## Sr3LaAs3 (P2_13)
r2SCAN+rVV10 results
average volume per atom: 29.4 Å³/atom

## CaLaCuGa (F-43m)
r2SCAN results
average volume per atom: 24.5 Å³/atom

## Fe2AsTe3 (Pm)
r2SCAN results
average volume per atom: 20.3 Å³/atom

## LaY5Ag6 (Cmmm)
r2SCAN results
average volume per atom: 24.5 Å³/atom

## LaYRhPd (F-43m)
r2SCAN results
average volume per atom: 22.3 Å³/atom

## K3BiNp2Se6 (C2/m)
r2SCAN+rVV10 results
average volume per atom: 30.3 Å³/atom

## Sc3Ag2Al2 (Cmmm)
r2SCAN results
average volume per atom: 19.3 Å³/atom

## La2RuPt3Al4 (P-4m2)
r2SCAN results
average volume per atom: 19.3 Å³/atom

## Cu5In (C2/m)
r2SCAN results
average volume per atom: 13.1 Å³/atom

## SmAgAs2 (Pnma)
r2SCAN results
average volume per atom: 21.3 Å³/atom

## Sr2Pd6Ge (Fm-3m)
r2SCAN results
average volume per atom: 19.1 Å³/atom

## ordered K0.5Li0.5CuSe (P-3m1)
r2SCAN results
average volume per atom: 19.8 Å³/atom

## LaRu2RhB2 (Cmmm)
r2SCAN results
average volume per atom: 13.6 Å³/atom

## WMoGe4 (P4/mmm)
r2SCAN results
average volume per atom: 15.1 Å³/atom

## Ti3Rh2Pd2 (C2/m)
r2SCAN results
average volume per atom: 15.0 Å³/atom

## ZrAgAu6 (C2/m)
r2SCAN results
average volume per atom: 17.9 Å³/atom

## AgPbInF6 (P4_2nm)
r2SCAN results
average volume per atom: 17.3 Å³/atom

## Ta4Ir5 (I4/mmm)
r2SCAN results
average volume per atom: 15.8 Å³/atom

## C10H12N4O3 (P2_1)
r2SCAN+rVV10 results
average volume per atom: 8.3 Å³/atom

## CsGdSe2 (R-3m)
r2SCAN+rVV10 results
average volume per atom: 32.6 Å³/atom

## Ag3ZnGaAl (P21/m)
r2SCAN results
average volume per atom: 16.3 Å³/atom

## V3WMo (C2/m)
r2SCAN results
average volume per atom: 14.2 Å³/atom

## Rb2Na2CdP2 (R-3m)
r2SCAN+rVV10 results
average volume per atom: 32.9 Å³/atom

## CoNi2AuAl4 (R-3m)
r2SCAN results
average volume per atom: 12.8 Å³/atom

## La4RhPt3 (Pmm2)
r2SCAN results
average volume per atom: 24.9 Å³/atom

## Li3Pd2Sb (I41/amd)
r2SCAN results
average volume per atom: 15.3 Å³/atom

## Fe2CoPdN (P4/mmm)
r2SCAN results
average volume per atom: 11.2 Å³/atom

## VSi2 (I4/mmm)
r2SCAN results
average volume per atom: 12.6 Å³/atom
experimental value: VSi2 (P6422): volume = 12.82 Å³/atom (diffraction)

## orthorhombic CuGeO3
r2SCAN+U+rVV10 results
average volume per atom: 11.6 Å³/atom
experimental value: volume = 11.95 Å³/atom (diffraction)

## Hf5FeZn4 (P4/mmm)
r2SCAN results
average volume per atom: 17.3 Å³/atom

## Sc2NiAl4Si2 (I4/mmm)
r2SCAN results
average volume per atom: 16.4 Å³/atom

## Sb(N3)3 (P-1)
r2SCAN+rVV10 results
average volume per atom: 14.1 Å³/atom